Calculated properties

[r2SCAN+rVV10] trigonal HgSiTe (P3m1): N(E) within ~0.4 eV of E_F = 0.323 states/eV per atom, maximum phonon frequency at Γ (simulation cell) = 257.8 cm-1
[optB88-vdW] orthorhombic AtBr3Hf4N4 (Fmm2): harmonic average of the effective mass of holes over crystal directions = 0.568 m_e
[MACE-MPA-0 (machine-learned potential)] tetragonal intermetallic BaMn2Bi2 (I4/mmm), under 0.5 GPa pressure: cell volume per atom = 27.6 A^3/atom
[DFT-HSE06] tetragonal O5PTa (P4/nmm): cell volume per atom = 11.9 A^3/atom; vs measured: O5PTa (P21/c): volume 14.08 Å³/atom (diffraction)
[revTPSS] SnGe3 (R3m): N(E) within ~0.2 eV of E_F = 0.052 states/eV per atom
[SevenNet-l3i5 (machine-learned potential)] LuBiO4 (C2/c): lowest optical-branch frequency at the BZ center (negative for an imaginary mode) = 80.09 cm-1
[OFR2] HfZr2Ru3 (P4/mmm), -1.5% uniaxial strain along [001]: cell volume per atom = 16.7 A^3/atom
[OFR2] tetragonal Ti4NbC4 (titanium niobium carbide) (I4/m): cell volume per atom = 11.4 A^3/atom
[HSE06+BSE] tetragonal Fr3ScF6 (francium scandium fluoride) (I4/m): lowest direct exciton binding energy = 1.734 eV, optical gap (lowest bright exciton) = 6.392 eV, n(589 nm) with excitonic effects = 1.612
[PET-OMat-S (machine-learned potential)] orthorhombic Cd4MgSe2Te3 (Imm2): compression modulus = 38 GPa
[MN15-L] cubic Ca3MgO (calcium magnesium oxide) (Pm-3m), fixed Ba3MgO cell: N(E) within ~0.2 eV of E_F = 0.524 states/eV per atom
[TM] orthorhombic Bi2Se2Te (Immm) (remark: doubtful: it includes the strain energy of another functional's geometry): energy per atom referenced to the R-3m structure = 66.66 meV per atom
[PET-OMat-S (machine-learned potential)] tetragonal intermetallic Ti3HfCu2 (P4/mmm) (remark: without LO-TO splitting): top zone-centre optical mode = 223 cm-1
[mBEEF] monoclinic AgAlSeTe (Cc): electron effective mass m* = 0.16 m_e
[N12] triclinic InPS3Se (P1): theoretical bandgap = 2.28 eV
[DFT-HSE06] tetragonal intermetallic BaYLiAg (I4/mmm): v_L (polycrystal) = 3.034 km/s, transverse acoustic velocity v_T in polycrystalline form = 1.679 km/s, Debye temperature derived from elastic moduli = 178.5 K